| crystal | space group | case | theory | remark | result | measured |
|---|---|---|---|---|---|---|
| Ga4InP2Sb3 | R3m | biaxially strained by -1.5% in the (0001) plane | PET-OMat-S (machine-learned potential) | - | elastic strain energy 4.499 meV/atom; mean biaxial stress (tension positive) -1.817 GPa | - |
| Sn3SSe5 | - | sheet, +2% biaxial strain in its plane | PET-OMAD-S (machine-learned potential) | - | elastic strain energy 7.614 meV/atom; mean normal membrane stress (tension positive) 1.409 N/m | - |
| Bi2WO6 | Cmce | +2% uniaxial strain along [001] | GGA-PBEsol | doubtful | direction-averaged hole mass m_h (harmonic mean) 1.859 m0 | - |
| Ag3SCl | R3 | - | rSCAN | - | electron effective mass m* 0.24 m0 | - |
| Ti2CuAl | P4/mmm | +3.6% shear strain between [001] and [110] | GGA-PBEsol | - | calculated bandgap energy 0.00 eV | - |
| MnO6Sr2V | P4/mmm | at 4 GPa | GGA-PBEsol | - | calculated bandgap energy 0.00 eV | - |
| Ge3O8Si | P2/m | - | rigid-ion Morse (force field) | - | volume per atom 9.1 Å³ per atom | - |
| wurtzite GaN | P63mc | +1.5% biaxial strain in the (11-20) plane | HSE06@PBE | - | calculated bandgap energy 2.91 eV | unstrained GaN (wurtzite, P63mc): band gap 3.44 eV (300 K) |
| Sr4AgCuO8 | C2/m | -3% biaxial strain in the (001) plane | GGA-PBE | - | unit cell dimension a 12.65 Å; lattice parameter b 3.903 Å; c-axis length 8.110 Å; volumetric mass density 5.619 g/cm3; mean nearest-neighbour distance 2.083 Å; shortest O–neighbor distance in the first coordination shell 1.923 Å | - |
| BrPV | - | two-dimensional (2D) nanosheet, biaxially strained in plane by +1% | GGA-PBEsol | doubtful | spin polarization P close to the Fermi level -14.57 % | - |
| SiYb | Cmcm | biaxially strained by +1% in the (100) plane | GGA-PBE | - | volume per atom 23.6 Å³ per atom | - |
| C2TaW | Pmm2 | - | WC | - | calculated bandgap energy 0.00 eV | - |
| HfO6Pb2Ti | P4/mmm | - | PBE0 | - | calculated lowest direct bandgap 3.542 eV | - |
| MoSe2 | - | two-dimensional (2D) nanosheet | GFN1-xTB (tight binding) | - | average in-plane Young's modulus Y_2D 74.29 N/m | - |
| Cl4Hf2SSe | P4/mmm | - | HSE06@PBE | - | calculated bandgap energy 1.99 eV | - |
| cubic perovskite O3RuSr | - | - | AM05 | - | volume per atom 12.0 Å³ per atom | O3RuSr (Pnma): volume 12.08 Å³/atom (diffraction) |
| CrFeO4 | - | two-dimensional (2D) nanosheet, +1.5% in-plane uniaxial strain perpendicular to the shortest lattice vector | PBE+U | - | magnetic moment 1.00 μB per atom | - |
| MoN3Nb2 | P-6m2 | -1.5% uniaxial deformation along [1-100] | GGA-PBEsol | - | volume per atom 10.2 Å³ per atom | - |
| AsBiMg3 | Cmme | at 1 GPa | GGA-PBE | - | calculated bandgap energy 0.00 eV | - |
| AgF5Li4 | C2/m | biaxially strained by +1.5% in the (001) plane | GGA-PBE | - | electron effective mass m* 0.99 m0 | - |
| Nb2MoVO8 | Cmm2 | - | r²SCAN | not the ground state; doubtful | E_f -2.62 eV/atom | - |
| InO3Sc | R32 | biaxially strained by +1% in the (0001) plane | GGA-PBEsol | - | direction-averaged hole mass m_h (harmonic mean) 1.480 m0; elastic strain energy 2.396 meV/atom; mean biaxial stress (tension positive) 3.322 GPa | - |
| SSe7Sn2Zr2 | P3m1 | - | rev-vdW-DF2 | - | volume per atom 25.4 Å³ per atom | - |
| BeS2Zn | I-42d | - | SevenNet-0 (machine-learned potential) | - | volume per atom 17.1 Å³ per atom | - |